LiFe2B2 (space group I4/mmm)
functional: r²SCAN
average volume per atom: 9.6 A^3/atom

TaRuCu4 (space group F-43m)
functional: HSE
average volume per atom: 12.7 A^3/atom

Pd8Al (space group I4/mmm, tetragonal)
functional: mBEEF
average volume per atom: 14.5 A^3/atom

pyrite-type PbO2 (space group Pa-3), +3% uniaxial strain along [001]
functional: r²SCAN
average volume per atom: 13.1 A^3/atom
measured: unstrained PbO2 (P42/mnm): volume = 13.88 Å³/atom (diffraction)

CaCoSb2 (space group P4/nmm, tetragonal), at p = 6 GPa
functional: GGA-PBEsol
average volume per atom: 20.4 A^3/atom

double perovskite LiLa2RuO6, [100] axis strained uniaxially by -1%
functional: GGA-PBEsol
average volume per atom: 12.0 A^3/atom
measured: unstrained LiLa2RuO6 (P21/c): volume = 12.20 Å³/atom (diffraction)

YbPt5 (space group P6/mmm, hexagonal), [0001] axis strained uniaxially by +1.6%
functional: r²SCAN
average volume per atom: 18.0 A^3/atom

Zr3Ni4Zn2 (space group C2/m, monoclinic)
functional: r²SCAN
average volume per atom: 15.2 A^3/atom

Au2Cu (space group Cmcm, orthorhombic), (001) in-plane biaxial strain of -1%
functional: PET-MAD-S 1.6 (machine-learned potential)
average volume per atom: 15.7 A^3/atom

Mn3Co2Ni7 (space group Pmmm, orthorhombic)
functional: MEAM (force field)
average volume per atom: 11.3 A^3/atom

In2GaPBi2 (space group I-4m2, tetragonal)
functional: r²SCAN
average volume per atom: 31.8 A^3/atom

Mg2HfZrN4 (space group P2/m, monoclinic)
functional: rev-vdW-DF2
average volume per atom: 11.5 A^3/atom

SrSb4O6Br2 (space group I4/mmm, tetragonal), (001) in-plane biaxial strain of +1.5%
functional: r²SCAN+D3(BJ)-ATM
average volume per atom: 18.1 A^3/atom

Ti3Pt3Ge2Si (space group Imm2, orthorhombic), (001) in-plane biaxial strain of +1.6%
functional: GGA-PBEsol
average volume per atom: 17.3 A^3/atom

MnAl2HfO6 (space group R3, rhombohedral)
functional: r²SCAN
remark: not the ground state
average volume per atom: 9.9 A^3/atom

SrPbH2O2ClBr (space group P3m1), +1.6% uniaxial strain along [11-20]
functional: DFT-LDA
average volume per atom: 18.2 A^3/atom

HfZr4Zn (space group P4/mmm, tetragonal), (100) in-plane biaxial strain of -0.75%
functional: PET-OMat-S (machine-learned potential)
average volume per atom: 21.5 A^3/atom

body-centered cubic niobium metal, (110) in-plane biaxial strain of -1.6%
functional: MACE-MPA-0 (machine-learned potential)
average volume per atom: 18.2 A^3/atom
measured: unstrained Nb (Im-3m): volume = 17.98 Å³/atom (diffraction)

HfZr5Se6 (space group P-62m, hexagonal)
functional: SevenNet-0 (machine-learned potential)
average volume per atom: 23.3 A^3/atom

Ba3Sr3Ir3Al2Ga (space group Cm)
functional: MACE-MPA-0 (machine-learned potential)
average volume per atom: 35.4 A^3/atom

K3BP2 (space group C2/c, monoclinic)
functional: HSE
average volume per atom: 29.3 A^3/atom
measured: volume = 29.20 Å³/atom (diffraction)

Cd2Zn6SeSTe6 (space group Cm, monoclinic)
functional: r²SCAN
average volume per atom: 28.2 A^3/atom

NiTa3Nb2Ru6 (space group P4mm, tetragonal)
functional: HSE
average volume per atom: 15.1 A^3/atom

IrMn3Ag2 (space group Pm), -3% biaxial strain in the (001) plane
functional: HSE
remark: doubtful
average volume per atom: 16.1 A^3/atom

BaSrPb2Se4 (space group P2/m, monoclinic)
functional: GGA-PBEsol
average volume per atom: 30.6 A^3/atom

Ba3Sn5 (space group Cmcm, orthorhombic)
functional: GGA-PBEsol
average volume per atom: 33.7 A^3/atom
measured: volume = 34.51 Å³/atom (diffraction)

Al3In3P2As3Sb (space group Pmm2)
functional: GGA-PBEsol
average volume per atom: 25.4 A^3/atom

NbCrP (space group P-62m, hexagonal)
functional: r²SCAN
average volume per atom: 13.3 A^3/atom

C2N4O4Te3 (space group C2/c, monoclinic)
functional: HSE06+D3
average volume per atom: 18.9 A^3/atom

ZrICl (space group C2/m, monoclinic)
functional: rVV10
average volume per atom: 27.4 A^3/atom

WMoRuNi (space group Pmm2, orthorhombic)
functional: GGA-PBEsol
average volume per atom: 13.7 A^3/atom

Gd2CN2O2 (space group P-3m1, trigonal)
functional: SevenNet-l3i5 (machine-learned potential)
average volume per atom: 14.8 A^3/atom